First-principles data

When SnSi4C5 in #156 (+2.25% shear strain between [1-100] and [11-20]) is calculated with HSE06@PBE, the calculated E_gap is 1.55 eV. We ran WC on Na2MnCl4 in #55 (+3% uniaxial strain along [001]) and found that its calculated E_gap is 1.98 eV. When KI in Fm-3m is calculated with GW (G0W0 from LDA), the calculated E_gap is 5.96 eV. In experiments on it, the band gap is 6.0 eV (rocksalt). When InAlO3 in #194 (at 4.5 GPa) is calculated with GW (G0W0 from PBEsol), the calculated E_gap is 4.31 eV. When Sn3S4Se2 in #156 (+2.4% biaxial strain in the (0001) plane) is calculated with HSE06@PBE, the calculated E_gap is 1.39 eV. When Al4TeSeS2 in #156 (+1.5% uniaxial strain along [1-100]) is calculated with DFT (LDA), the calculated E_gap is 0.22 eV. When a sheet of Bi3SbSe6 (+2% uniaxial strain in its plane, at right angles to a shortest lattice vector) is calculated with DFT (PBE), the calculated E_gap is 0.66 eV. We ran HSE06@PBE on KAu3S2 in #12 (-2.25% biaxial strain in the (001) plane, other dimensions held) and found that its calculated E_gap is 2.02 eV. When a two-dimensional (2D) nanosheet of BiSbSeTe2 is calculated with hybrid DFT (HSE06), the calculated E_gap is 1.13 eV. When Sn2CdZnO4 in #6 is calculated with DFT (PBE), the calculated E_gap is 0.70 eV. When Zr2TiGeO8 in #8 (+2% biaxial strain in the (100) plane) is calculated with PBE0, the calculated E_gap is 5.38 eV. We ran hybrid DFT (HSE06) on YScInN3 in P3m1 and found that its calculated E_gap is 2.24 eV. We ran DFT (PBEsol) on Li2TaNbO6 in #146 (-2.25% uniaxial strain along [0001], other dimensions held) and found that its calculated E_gap is 3.56 eV. When TlGa2P3 in #119 is calculated with PBEsol+D3(BJ), the calculated E_gap is 0.32 eV. When AgGaSSe in #5 (I212121 order) is calculated with hybrid DFT (HSE06), the calculated E_gap is 1.64 eV. Experimentally, AgGaSSe (alloy, I-42d) has a band gap of 2.33 eV (nanostructure, UV-vis absorption edge extrapolation). We ran GW (G0W0 from PBE) on InAlN2 in #156 (on the lattice of GaAlN2) and found that its calculated E_gap is 2.71 eV. In the lab, Al0.5In0.5N (alloy, wurtzite, P63mc) shows an optical gap of 2.56 eV (film, sputtered on sapphire, degenerate n-type 10^20-10^21 cm-3, Burstein-Moss shifted). When In2AlAs3 in #9 is calculated with DFT (PBE), the calculated E_gap is 0.42 eV. We ran GLLB-SC on Ga2Al2SbAs3 in #42 (at 2 GPa) and found that its calculated E_gap is 1.26 eV. We ran DFT (r2SCAN) on TaNbO4 in P21/c (+3.6% biaxial strain in the (100) plane) and found that its calculated E_gap is 0.00 eV. When Li3NbS4 in #215 is calculated with DFT (r2SCAN), the calculated E_gap is 3.14 eV. When HfZrNbN3 in #44 (+2.25% biaxial strain in the (100) plane, other dimensions held) is calculated with DFT (PBE), the calculated E_gap is 0.00 eV. We ran PBE+D3(BJ) on cuprite (Cu2O) (+2% biaxial strain in the (111) plane) and found that its calculated E_gap is 0.45 eV. As measured, unstrained Cu2O (Pn-3m) has a band gap of 2.0 eV (0 K). When LaPdGa2 in #65 (at 9 GPa) is calculated with DFT (PBEsol), the calculated E_gap is 0.00 eV. When MoAl12 in Im-3 (-3% uniaxial strain along [111]) is calculated with DFT (PBEsol), the calculated E_gap is 0.00 eV.